Computed values

Ca5Ge2P6 (space group Pbam) | HSE06 | calculated minimum vertical gap between the valence and conduction bands 0.59 eV | calculated energy gap including spin-orbit interaction 0.46 eV | calculated lowest direct energy gap with spin–orbit effects 0.59 eV
Rb2Y2ZrSe6 (space group C2/m) | HSE06 | calculated minimum vertical gap between the valence and conduction bands 2.76 eV | calculated energy gap including spin-orbit interaction 2.08 eV | calculated lowest direct energy gap with spin–orbit effects 2.63 eV
ordered In1.5Al0.5Cl3 (space group Cmc21) | r²SCAN+rVV10 | calculated minimum vertical gap between the valence and conduction bands 2.71 eV
K2BaMnV2O8 (space group P-3m1) | HSE06 | calculated minimum vertical gap between the valence and conduction bands 4.24 eV
Rb3Sr2TaO6 (space group C2/m) | HSE06 | calculated minimum vertical gap between the valence and conduction bands 4.86 eV | calculated energy gap including spin-orbit interaction 4.85 eV | calculated lowest direct energy gap with spin–orbit effects 4.86 eV
coesite (silicon dioxide) | HSE06 | calculated minimum vertical gap between the valence and conduction bands 7.90 eV | calculated energy gap including spin-orbit interaction 7.71 eV; vs measured: SiO2 (P42/mnm): optical gap 8.75 eV (single crystal, 290 K, optical absorption threshold); SiO2 (quartz, P3121): band gap 9.0 eV (approximate)
Sr3BiO6 (space group P21/c) | HSE06 | calculated minimum vertical gap between the valence and conduction bands 0.19 eV
Na2SmTbSe4 (space group P2/m) | HSE06 (remark: 4f levels left out) | calculated minimum vertical gap between the valence and conduction bands 2.55 eV